Computed values

## intermetallic NiPtAl$_6$ (P$\bar{6}$m2)
PET-OMat-S (machine-learned potential) results
remark: without LO-TO splitting
highest Γ-point phonon frequency: 384 1/cm

## NiAs-type niobium monosulfide, (0001)-plane biaxial strain: +3%, cell clamped out of plane
PBEsol results
remark: without LO-TO splitting
highest Γ-point phonon frequency: 362 1/cm

## Zn2TeS (P-4m2)
LDA results
hole effective mass (harmonic mean over directions): 0.194 m_e

## ordered Mg$_{0.5}$Cd$_{0.25}$Zn$_{0.25}$O (Cm)
PBE+D3 results
remark: doubtful
hole effective mass (harmonic mean over directions): 0.712 m_e

## TaBiPbSrO$_6$ (Cm)
PBEsol results
configurational energy relative to the ordered Amm2 structure containing 100% unlike pairs: -38.03 meV atom⁻¹

## WS3 (Pm-3m), -2.4% biaxial strain in the (111) plane
PET-OMAD-S (machine-learned potential) results
lowest q = 0 optical phonon frequency ν$_{opt}$ (minus sign if imaginary): 51.01 1/cm

## indium silver oxide (InAgO) (P4/mmm)
PBE results
lowest q = 0 optical phonon frequency ν$_{opt}$ (minus sign if imaginary): -64.95 1/cm

## tin titanium oxide (SnTiO$_3$) (Amm2), at a pressure of 5 GPa
r2SCAN results
calculated minimum direct energy gap: 1.969 eV

## Cu2GaInO4 (P-3m1)
PBE+U results
calculated band-gap energy: 0.61 eV

## potassium lanthanum ruthenium oxide (KLaRu$_2$O$_6$) (I$\bar{4}$2m), (001)-plane biaxial strain: +1.5%, cell clamped out of plane
r2SCAN results
average nearest-neighbour interatomic distance: 2.119 Å
minimum first-shell coordination distance d$_{min}$ of Ru: 1.995 Å
longest Ru bond length in the first coordination shell: 2.013 Å

## alpha-CsCl (Pm-3m), +1.5% biaxial strain in the (110) plane
HSE06@PBE results
calculated band-gap energy: 6.18 eV
expt.: unstrained CsCl (Pm-3m): band gap 8.3 eV

## Te$_2$MoO$_9$ (P4/mmm), at a pressure of 2.5 GPa
PBE results
lattice parameter a: 3.810 Å
c: 11.43 Å
ρ: 4.956 g cm⁻³
average nearest-neighbour interatomic distance: 1.900 Å
minimum first-shell coordination distance d$_{min}$ of Te: 1.905 Å
longest Te bond length in the first coordination shell: 1.921 Å

## intermetallic CoTi$_2$ (Fm$\bar{3}$m)
PBEsol results
calculated band-gap energy: 0.00 eV
expt.: CoTi2 (Fd-3m): band gap 0 eV (a metal, no gap)

## Co3Pt2Si10 (I4/mmm), -0.5% biaxial strain in the (100) plane
r2SCAN results
DOS within ~0.4 eV of E$_F$: 0.214 states/eV per atom
ΔE vs. the undeformed cell: 0.745 meV atom⁻¹
mean biaxial stress (tension positive): -1.633 GPa

## yttrium gallium aluminum nitride (YGa$_2$Al$_3$N$_6$) (P3m1), (11$\bar{2}$0) in-plane biaxial strain of +3%
PBE results
calculated band-gap energy: 1.74 eV

## HfZrS4, sheet, +1.5% biaxial strain in its plane
PW91 results
IP: 6.59 eV

## GaAlInYO$_6$ (R3), (0001) in-plane biaxial strain of +0.5%
PBEsol results
electron effective mass: 0.32 m_e

## In2GaAlO6 (P-6m2)
PBE results
heat of formation: -1.99 eV/atom

## Al$_3$PAs$_2$ (P3m1), at a pressure of 3 GPa
PBEsol results
cell volume per atom: 21.3 Å^3/atom

## β-Si3N4 (P63/m)
PBEsol results
cell volume per atom: 10.5 Å^3/atom
expt.: volume 10.39 Å³/atom (150 K, diffraction)

## α-beryllium sulfate, uniaxial ε_[110] = -3%, ε$_⊥$ = 0
MACE-MPA-0 (machine-learned potential) results
ΔE vs. the undeformed cell: 1.873 meV atom⁻¹
applied uniaxial stress (σ > 0 for tension): -1.570 GPa

## ordered Mg$_{0.25}$Zn$_{0.75}$O (I$\bar{4}$2m), (001) in-plane biaxial strain of +1.5%
PBE results
remark: without LO-TO splitting
highest Γ-point phonon frequency: 510 1/cm

## hafnium zirconium niobium oxide (Hf$_2$ZrNbO$_8$) (P$\bar{4}$m2), (110) in-plane biaxial strain of -0.5%
PBEsol results
cell volume per atom: 10.7 Å^3/atom

## lead aluminum bismuth oxide (Pb$_2$AlBiO$_6$) (Fm$\bar{3}$m)
PBEsol results
remark: doubtful: the gap is so narrow that the bands may be crossed or inverted
calculated minimum direct energy gap: 0.121 eV